Computed values

## Ag2Ni3SbO8 (R-3m), at 4 GPa
PBEsol results
magnetic moment: 0.21 Bohr magnetons per atom

## O$_{12}$V$_5$ (C2, monoclinic), in the Nb$_5$O$_{12}$ lattice
PBE results
magnetic moment: 0.06 Bohr magnetons per atom

## GeO$_6$SrV$_2$ (Cc, monoclinic)
PBE+U results
magnetic moment: 0.40 Bohr magnetons per atom

## As$_2$BeCe$_2$Te (P$\bar{6}$m2, hexagonal), pressurized to 3 GPa
PBEsol results
magnetic moment: 0.32 Bohr magnetons per atom

## CoMnNi$_2$ (Pmmm, orthorhombic), (001) biaxial strain, ε = -2.4%
PW91 results
remark: not the ground state
magnetic moment: 1.29 Bohr magnetons per atom

## Co$_3$GeRuSi$_3$ (R3, rhombohedral)
r²SCAN results
magnetic moment: 0.15 Bohr magnetons per atom

## S$_4$TaTi, nanosheet
PBE results
magnetic moment: 0.11 Bohr magnetons per atom

## FeNi$_6$Pt (Cmmm, orthorhombic)
LDA results
magnetic moment: 0.80 Bohr magnetons per atom

## AlCuN$_2$Rb (P$\bar{4}$m2, tetragonal)
AM05 results
magnetic moment: 0.11 Bohr magnetons per atom

## FeIrReTi (P4mm, tetragonal), in the TiReFeCo lattice
PBEsol results
magnetic moment: 0.38 Bohr magnetons per atom

## MgY4ScFe2 (R-3m), on the lattice of MgY4ScOs2
PBEsol results
magnetic moment: 0.27 Bohr magnetons per atom

## Y2Mn2O7 (Fd-3m), spins ferromagnetic
LDA (VWN)+U results
magnetic moment: 0.55 Bohr magnetons per atom
experiment: Y2Mn2O7 (Fd-3m): saturation moment per atom = 0.4818 μB (powder, 5 K, magnetization versus field)

## Fe4Co3Ni (Cmmm), -1.5% uniaxial strain along [010]
PBE results
magnetic moment: 2.11 Bohr magnetons per atom

## CoFe$_2$Pt (Cmcm, orthorhombic)
r²SCAN results
magnetic moment: 2.03 Bohr magnetons per atom

## cubic LaMnO$_3$, pressurized to 3 GPa
LDA results
magnetic moment: 0.67 Bohr magnetons per atom

## Zr2VN (P63/mmc)
r²SCAN results
magnetic moment: 0.46 Bohr magnetons per atom